crystal  symmetry  theory  volume [A^3/atom]  expt.
YZrTaO6  Cc  r2SCAN  12.0  -
Cs2LaAcO4  P-3m1  r2SCAN  22.0  -
TlNb3Te3  P6_3/m  r2SCAN+rVV10  27.3  -
CaSbI2  P-3m1  rev-vdW-DF2  38.5  -
GaSbO4  P2_12_12  r2SCAN  10.6  -
AuSbSe  Cm  r2SCAN+D4  23.6  -
rock salt TaC  Fm-3m  r2SCAN  11.1  volume 11.04 Å³/atom (diffraction)
KAlTe2  C2/c  r2SCAN+rVV10  35.1  -
Mg(OH)F  Pmn21  HSE06  8.8  Mg(OH)F (Pnma): volume 9.10 Å³/atom (diffraction)
CsLu2F7  Cmmm  r2SCAN  16.9  -
ThPtGe  F-43m  r2SCAN  23.4  -
CuPSe  Cc  r2SCAN  19.2  -
Sm2Ge2O7  P21/c  r2SCAN  12.8  -
In10Pb3Te3  I4/mmm  r2SCAN+rVV10  29.3  -
H2OF3  C2  r2SCAN+rVV10  10.2  -
Mg2AgAl  I4/mmm  r2SCAN  18.5  -